Crystal & Space group & Case & Functional & Remark & Result & measured \\
\hline
aluminum(III) oxide (Al2O3) & Pna2_1 & +1% biaxial strain in the (001) plane & r2SCAN & - & mean atomic volume 9.1 Å3/atom & unstrained Al2O3 (Pna21): volume = 8.97 Å³/atom (diffraction) \\
CoPdNi2Si8 & Cm & at 6 GPa & SCAN & - & DOS within ~0.4 eV of EF 0.168 states/eV per atom & - \\
In2GaAlO6 & Cm & +2% biaxial strain in the (001) plane, other dimensions held & r2SCAN & - & average distance from each atom to its closest neighbor 1.959 angstrom; minimum first-shell coordination distance d_min of In 2.018 angstrom; longest center-to-vertex distance in the In coordination polyhedron 2.317 angstrom & - \\
MgAl2S2Se2 & C2 & - & PET-OMat-S (machine-learned potential) & - & polycrystalline shear modulus in the Voigt-Reuss-Hill approximation 20.82 GPa; E_Hill 52.45 GPa & - \\
ordered Si0.5Ge0.5 & P-6m2 & - & HSE06 & - & calculated band-gap energy 0.93 eV & Si0.5Ge0.5 (alloy, amorphous): optical gap = 1.45 eV (film, hydrogenated a-Si,Ge:H, about 50 at.% Ge, glow discharge, Tauc plot) \\
Sc4CN3 & Pm-3m & - & PET-OMat-S (machine-learned potential) & without LO-TO splitting & highest Γ-point phonon frequency 511 cm-1 & - \\
Y3TaO7 & Cmme & - & r2SCAN0 & - & calculated band-gap energy 4.47 eV & - \\
cobaltous oxide (CoO) & P4_2/mmc & on the lattice of PdO & revPBE & - & DOS within ~0.2 eV of EF 1.306 states/eV per atom; mean Fermi velocity ⟨vF⟩ 1.431 10⁵ m/s; spin polarisation near the Fermi level -43.76 %; maximum local spin moment 2.143 Bohr magnetons & unstrained CoO (rock salt, Fm-3m): ordered moment = 3.8 μB (for Co) \\
Hf2ZrTiO8 & P-42m & -2.4% biaxial strain in the (001) plane & r2SCAN & - & out-of-plane strain ε⊥ for the (001) orientation 2.064 % & - \\
ordered Ga0.75Al0.25N & P3m1 & - & PBE & - & B0 177 GPa & - \\
MgRhGe3 & I4mm & on the lattice of LaRhGe3 & LAK & - & DOS within ~0.2 eV of EF 0.330 states/eV per atom & - \\
MgZnO2 & R-3m & -1% biaxial strain in the (0001) plane & revPBE+D3(BJ) & - & mean atomic volume 9.4 Å3/atom & - \\
MoTaS2Se2 & P-6m2 & - & PBE+D3(BJ) & - & ΔHf -0.94 eV atom⁻¹ & - \\
corundum-type diindium trioxide & - & - & PBE & - & calculated lowest direct band-gap energy E_dir 0.868 eV & In2O3 (cubic, Ia-3): band gap = 2.8 eV \\
B4PN3 & P-43m & - & PBE & - & lowest optical phonon frequency at Γ (imaginary shown as negative) 481.1 cm-1; mean electronic dielectric constant ε∞ 6.101; mean long-wavelength refractive index 2.470; birefringence Δn (ne − no) 0.000 & - \\
rhombohedral perovskite potassium metaniobate & - & -0.8% biaxial strain in the (0001) plane & GW (G0W0 from PBE) & - & calculated lowest direct band-gap energy E_dir 4.676 eV & - \\